t-selenium, (11-20) in-plane biaxial strain of +1.6% by PBEsol+D3 (remark: doubtful: it relaxed to a cell whose proportions differ from the given one's by over 8%) → volume per atom 23 A^3/atom; vs observed: unstrained Se (P3121): volume = 27.26 Å³/atom (diffraction)
BeCdP4Sn2 (I-4, tetragonal) by HSE06 → calculated E_g 1.6 eV
tellurium dioxide (Ima2, orthorhombic) by PBEsol (remark: without LO-TO splitting) → highest phonon wavenumber at q = 0 (without LO–TO splitting) 754 cm-1; vs observed: TeO2 (P41212): highest zone-centre phonon = 786 cm⁻¹ (at 85 K, by Raman scattering, on a single crystal)
GaNi2Pd (P4/mmm, tetragonal) by r²SCAN → lowest zone-centre optic mode frequency (negative when imaginary) 125.0 cm-1
AlBP2 (P-4m2, tetragonal), (001) in-plane biaxial strain of -1% by r²SCAN → volume per atom 16 A^3/atom
CoPt2 (Immm, orthorhombic) by HSE06 → average DOS within approximately ±0.2 eV of the Fermi level 0.424 states/eV per atom, spin polarisation in the vicinity of the Fermi level -13.69 %, maximum local spin moment 2.451 μ_B
Al6AsP5 (P3m1, trigonal), pressurized to 1.5 GPa by GFN1-xTB (tight binding) → volume per atom 21 A^3/atom
Al3Cu2Ta (P4/mmm, tetragonal) by PBEsol → basal-plane resistivity scaling figure of merit (ρ_0λ) 11.73 10⁻¹⁶ Ω m², c-axis resistivity scaling figure of merit (ρ_0λ) 12.95 10⁻¹⁶ Ω m², Hill-averaged Poisson ratio 0.309, longitudinal sound speed in the polycrystalline material 5.439 km/s, isotropic aggregate V_S 2.857 km/s, elastic-constant Debye temperature T_D 394.7 K
Hf2InN (P63/mmc), +3% biaxial strain in the (11-20) plane, other dimensions held by HSE06 → calculated E_g 0.0 eV
In3LiP2Se2 (P-4m2, tetragonal) by PBEsol → electron band mass 0.09 mₑ
CsRhS2 (R-3m, rhombohedral) by r²SCAN → E_f -0.9 eV/atom
In3GaSbPAs2 (Cm) by PBEsol → E_f -0.1 eV/atom
gamma-magnesium orthosilicate, (001) in-plane biaxial strain of -3.6% by r²SCAN → crystal density 3.745 g cm⁻³, ⟨d_NN⟩ 1.745 angstrom, shortest Mg nearest-neighbour distance 1.991 angstrom, longest Mg–X distance (X = first-shell neighbor) 2.098 angstrom, out-of-plane strain normal to (001) 2.506 %; vs observed: unstrained Mg2SiO4 (spinel, Fd-3m): density = 3.56 g/cm³ (298 K)
AlSc2Zn (P4/mmm, tetragonal), (110) in-plane biaxial strain of +2% by PET-OMAD-S (machine-learned potential) → strain energy 7.535 meV per atom, half-trace of the in-plane stress tensor (compression negative) 3.160 GPa
Bi2Ca (P2_1/m, monoclinic), in the CaSb2 lattice by MACE-MPA-0 (machine-learned potential) (remark: without LO-TO splitting) → highest phonon wavenumber at q = 0 (without LO–TO splitting) 183 cm-1
CdCl6KRbSn (R3, rhombohedral) by SCAN (remark: doubtful: it includes the strain energy of another functional's geometry) → ΔE_mix vs. R-3 Rb2CdSnCl6 and R-3 K2CdSnCl6 1.218 meV per atom